Computed values

| crystal | space group | system | functional | remark | result | experimental value |
|---|---|---|---|---|---|---|
| Zr5VAu2 | P-4m2 | - | PET-OMat-S (machine-learned potential) | not the ground state | atomic volume 20.1 Å3/atom | - |
| Ba5Sr3Au4 | Cm | - | GGA-PBEsol | - | polycrystalline transverse sound velocity 1.088 km/s; Debye temperature from elastic constants 102.2 K | - |
| CaCoCu2 | R3m, #160 | - | HISS | - | atomic volume 19.6 Å3/atom | - |
| Zn2TiGeO6 | R3, #146 | - | rigid-ion Morse (force field) | - | lowest q = 0 optical phonon frequency ν_opt (minus sign if imaginary) 143.1 cm⁻¹ | - |
| B2AsN | P-4m2, #115 | +1% biaxial strain in the (001) plane | GFN1-xTB (tight binding) | without LO-TO splitting | highest-frequency Γ mode without LO–TO splitting 848 cm⁻¹ | - |
| ScNb2Ru3 | P4/mmm | - | PET-OMat-S (machine-learned potential) | - | VRH shear modulus G 77.08 GPa; polycrystalline Young's modulus (Hill) 203.5 GPa; elastic constant C11 300.9 GPa; elastic constant C12 136.8 GPa; elastic constant C13 130.9 GPa; elastic constant C33 297.7 GPa | - |
| PbCd3S4 | Cm, #8 | +2% biaxial strain in the (100) plane | GGA-PBEsol | - | lowest q = 0 optical phonon frequency ν_opt (minus sign if imaginary) 31.99 cm⁻¹ | - |
| LiCu2Si | Fm-3m, #225 | at 20 GPa | DFT-LDA | - | atomic volume 9.8 Å3/atom | LiCu2Si (Fm-3m) at ambient pressure: volume 12.04 Å³/atom (diffraction) |
| Ca3ZnO4 | Cmmm, #65 | -1.6% uniaxial strain along [001] | optB88-vdW | - | atomic volume 12.8 Å3/atom | - |
| BaYAgTe3 | Cmcm, #63 | - | DFT-LDA | - | E_f -1.28 eV per atom | - |
| TiAlMoNi | Cmm2, #35 | - | DFT-LDA | - | DOS near EF (about ±0.4 eV) 0.829 states/eV per atom | - |
| Pt4BP | P4/mmm | - | SCAN | - | DOS near EF (about ±0.2 eV) 0.283 states/eV per atom | - |
| TiCuGeSi | P4/nmm, #129 | - | SevenNet-l3i5 (machine-learned potential) | - | lowest q = 0 optical phonon frequency ν_opt (minus sign if imaginary) 92.41 cm⁻¹ | - |
| As2Se3 | P-3m1 | +2.4% biaxial strain in the (0001) plane, other dimensions held | rVV10 | - | theoretical band-gap energy 0.20 eV | unstrained As2Se3 (amorphous): optical gap 1.76 eV (Tauc plot) |
| MgSO4 | I-4, #82 | -0.5% uniaxial strain along [001] | HSE06 hybrid DFT | - | average transverse strain 0.240 % | - |
| Mo3Cu2 | I4/mmm, #139 | - | SevenNet-l3i5 (machine-learned potential) | doubtful: it relaxed to a cell whose proportions differ from the given one's by over 8% | incompressibility 217 GPa | - |